DFT results

According to LDA, ScInSe3 (P21/m) has a m_e* of 0.62 m_0.

At the LDA level, Ca2MgTe3 (Immm) shows a reciprocal of the direction-averaged inverse hole effective mass of 0.320 m_0, an isotropic shear modulus μ (Hill approximation) of 28.06 GPa, a VRH-averaged elastic modulus E of 70.39 GPa, a polycrystalline Poisson's ratio ν (Hill average) of 0.255 and a speed of sound (longitudinal, polycrystalline) of 4.247 km/s.

As measured, NbNi3 (δ) has a formation enthalpy of -130 kJ/mol. According to PET-OMat-S (machine-learned potential), D022 NbNi3 has a formation energy per atom of -0.27 eV/atom.

Experiment gives unstrained TlCl (Pm-3m) a volume of 29.68 Å³/atom (diffraction). At the HSE06 level, B1 TlCl ((110) in-plane biaxial strain of -1%) shows a volume of 34.2 Å^3/atom.

At the HSE06 level, Cd3BeS3Se (P4/mmm) (remark: doubtful) shows a theoretical E_g (direct) of 1.277 eV.

According to rVV10, Mo4ReS9Te (Cm) has a lattice constant a of 18.17 Å, a lattice constant b of 3.278 Å, a c lattice constant of 9.835 Å, a crystal density of 5.619 g/cc, an average nearest-neighbour interatomic distance of 2.446 Å and an interaxial angle β in the conventional cell of 95.61 deg.

According to LDA, Ta2WAl (P4/mmm) has a lowest q = 0 optical phonon frequency ν_opt (minus sign if imaginary) of 118.7 cm-1.

According to PBEsol+SOC, Co3Mn2Al2Ni (P-4m2) has a net spin moment of 1.12 μB per atom.